Q: What does r²SCAN give for Y₂Rh₄AlGe₃ (P4̄m2)?
A: The a-axis length is 4.120 angstrom and the unit-cell parameter c is 10.30 angstrom.

Q: What does GGA-PBEsol give for Hf_Zr in ZrTi₄Co (P4/mmm) (1 out of 4)?
A: The a-axis length is 2.953 angstrom, the unit-cell parameter c is 11.09 angstrom, the average bond length at the dopant site (12 nearest neighbors) is 3.014 angstrom and the ΔV/V (per-atom volumes) is -0.164 %.

Experimentally, GdAgCu4 (F-43m) has a = 7.163 Å (AuBe5 type, powder, X-ray diffraction).
Q: What does GGA-PBEsol give for GdAgCu₄ (F4̄3m)?
A: The a-axis length is 7.054 angstrom.

Task: estimate the r²SCAN result for Zn_Ni in BaTiNiP₂ (I4̄m2) (1 out of 5).
Answer: a-axis length 3.948 angstrom, unit-cell parameter c 13.13 angstrom, average bond length at the dopant site (4 nearest neighbors) 2.477 angstrom and ΔV/V (per-atom volumes) 1.301 %

Task: estimate the HSE result for ordered Rb₀.₅K₀.₅AuS (Amm2).
Answer: a-axis length 6.965 angstrom, b-axis lattice constant 6.554 angstrom and unit-cell parameter c 8.008 angstrom

Q: What does HSE give for Cu substituting for Co (site 1 of 2) in Co3B2O6 (Pnnm) (1 in 12) (remark: not the ground state)?
A: The a-axis length is 4.511 angstrom, the b-axis lattice constant is 5.485 angstrom, the unit-cell parameter c is 8.457 angstrom, the average bond length at the dopant site (6 nearest neighbors) is 2.100 angstrom and the ΔV/V (per-atom volumes) is 0.069 %.

Q: What does r²SCAN give for Ge_C in HfTa₂AlC₂ (P6₃/mmc) (1 out of 16)?
A: The a-axis length is 3.174 angstrom, the unit-cell parameter c is 19.28 angstrom, the average bond length at the dopant site (6 nearest neighbors) is 2.428 angstrom and the ΔV/V (per-atom volumes) is 2.258 %.

In experiments on DyMn2Ge2 (I4/mmm), a = 3.992, c = 10.858 Å (polycrystal, 300 K, powder X-ray diffraction).
Q: What does GGA-PBEsol give for DyMn₂Ge₂ (I4/mmm)?
A: The a-axis length is 3.904 angstrom, the unit-cell parameter c is 10.59 angstrom, the ρ_calc is 8.593 g/cm^3, the ⟨dNN⟩ is 2.518 angstrom and the minimum nearest-neighbour distance is 2.387 angstrom.

Task: estimate the r2SCAN+D3(BJ) result for ordered GaTe₀.₂₅S₀.₇₅ (Cm).
Answer: a-axis length 16.29 angstrom, b-axis lattice constant 3.724 angstrom and unit-cell parameter c 6.401 angstrom

Task: estimate the r²SCAN result for Ca₃Mg₃In₈ (C2/m).
Answer: a-axis length 14.84 angstrom, b-axis lattice constant 10.85 angstrom and unit-cell parameter c 4.747 angstrom

Task: estimate the r²SCAN result for Lu substituting for Y (site 2 of 2) in CaY2ZrO6 (R3) (1 in 8).
Answer: a-axis length 5.701 angstrom, unit-cell parameter c 14.92 angstrom, average bond length at the dopant site (6 nearest neighbors) 2.255 angstrom and ΔV/V (per-atom volumes) -0.417 %

Task: estimate the r²SCAN result for Os_Fe in ScCoFeSi₂ (I4̄m2) (1 out of 5).
Answer: a-axis length 3.839 angstrom, unit-cell parameter c 9.362 angstrom, average bond length at the dopant site (4 nearest neighbors) 2.313 angstrom and ΔV/V (per-atom volumes) 1.804 %